DFT results

[optB86b-vdW] MgCdCl2 [#194]: V/N = 27.5 Å³/atom
[HSE06] NaO2I [#15] (remark: doubtful): hole effective mass (harmonic mean over directions) = 3.230 mₑ
[PBEsol] MgLi2SiS4 [#121]: electron effective mass = 0.53 mₑ
[Stillinger-Weber (force field)] Hg3ZnS4 [#38]: min. optical phonon freq. at Γ (imag. as negative) = 53.57 cm-1
[HSE06] Mg5PbSSe5 [#146]: calculated min. direct gap = 2.887 eV, hole effective mass (harmonic mean over directions) = 1.273 mₑ
[r2SCAN] famatinite Cu3SbS4, uniaxial strain ε = +1.6% along [110]: V/N = 19.5 Å³/atom; vs experiment: unstrained Cu3SbS4 (I-42m): volume = 19.55 Å³/atom (diffraction)
[PBEsol] TiNi2 [Immm], on the lattice of VNi2: calculated bandgap = 0.00 eV
[MACE-MPA-0 (machine-learned potential)] W3TaSi8 [#65] (remark: without LO-TO splitting): highest Γ-point phonon frequency = 406 cm-1
[HSE06] ZrNbIr10 [C2/m]: V/N = 14.7 Å³/atom
[PBEsol] Ni3Pt4Cu [#123], 10 GPa: (V − V0)/V0 = -3.662 %
[r2SCAN] HfNbCoGe2 [#12], +1% equibiaxial strain in (001): V/N = 15.8 Å³/atom
[r2SCAN] Y2CrAlO6 [#123] (remark: not the ground state): formation energy per atom = -3.23 eV per atom
[PBEsol] Y2BiN2 [#139]: V/N = 21.3 Å³/atom
[HSE06] Ta2Nb3 [I4/mmm], on the lattice of Ta2Mo3: bulk modulus K = 267 GPa
[r²SCAN+D3(BJ)] C5H12N2S [P21/c], at 2 GPa: lattice parameter b = 9.447 Å, lattice parameter c = 7.589 Å, crystal density = 1.419 g/cm³, mean distance to the closest neighbouring atom = 1.119 Å, min. N–1NN distance = 1.022 Å, longest center-to-vertex distance in the N coordination polyhedron = 1.023 Å
[PBEsol] Cs4BiPO5 [#8]: polycrystalline shear wave velocity = 1.329 km/s, Debye temperature from elastic constants = 150.6 K